Simulation summary

formula  symmetry  case  theory  remark  result  experiment
AgAuBa2O4  C2/m  -  DFT (r2SCAN)  -  atomic volume 18.0 A^3/atom  -
CaTiGa  P4/nmm  -  DFT (r2SCAN)  -  phonon-limited basal-plane resistivity at 300 K 31.61 μΩ cm; phonon-induced electrical resistivity in the c direction at 300 K 100.9 μΩ cm; total EPC strength λ 0.231; 300 K electron mean free path 6.621 nm  -
CdNaP  F-43m  -  SOGGA  without LO-TO splitting  ω_max(Γ) 262 cm⁻¹  -
ordered Hf0.5Ti0.5Pd3Zn2  I4/mmm  -  hybrid DFT (HSE06)  -  E_f -0.70 eV atom⁻¹  -
orthorhombic MgN2Si  -  +2.25% biaxial strain in the (100) plane, other dimensions held  DFT (r2SCAN)  without LO-TO splitting  ω_max(Γ) 923 cm⁻¹  unstrained MgN2Si (wurtzite-derived orthorhombic, Pna21): highest zone-centre phonon 1026 cm⁻¹ (powder, Raman)
BrClCuLi4N  Imm2  -  DFT (r2SCAN)  -  atomic volume 16.4 A^3/atom  -
WPtCu  P4/nmm  +2% biaxial strain in the (110) plane  hybrid DFT (HSE06)  -  theoretical bandgap 0.00 eV  -
CRuTi  Pmn21  -  DFT (r2SCAN)  -  average DOS within approximately ±0.2 eV of the Fermi level 0.433 states/eV per atom; orientationally averaged unscreened plasma frequency 2.383 eV; directionally averaged resistivity–mean free path product 24.35 10⁻¹⁶ Ω m²  -
La2Mg2Pd  I4/mmm  -1.5% biaxial strain in the (001) plane  DFT (r2SCAN)  doubtful  ΔE vs. the undeformed cell 2.341 meV per atom  -
GaIn4LuN6  C2/m  -  DFT (r2SCAN)  -  atomic volume 12.3 A^3/atom  -
RbYTe2  P-3m1  -  PBEsol on HSE06 bands with spin–orbit coupling  -  orientation-averaged electron mobility at 300 K 23.86 cm² V⁻¹ s⁻¹; electron mobility perpendicular to the c axis at 300 K 30.08 cm² V⁻¹ s⁻¹; μe along c at 300 K 11.40 cm² V⁻¹ s⁻¹; p-type carrier mobility at 300 K (orientational average) 54.84 cm² V⁻¹ s⁻¹; μh in the basal plane at 300 K 74.59 cm² V⁻¹ s⁻¹; μh along c at 300 K 15.34 cm² V⁻¹ s⁻¹  -
ordered Sn0.5Si0.5O2  P2/c  -  DFT (r2SCAN)  without LO-TO splitting  ω_max(Γ) 857 cm⁻¹  -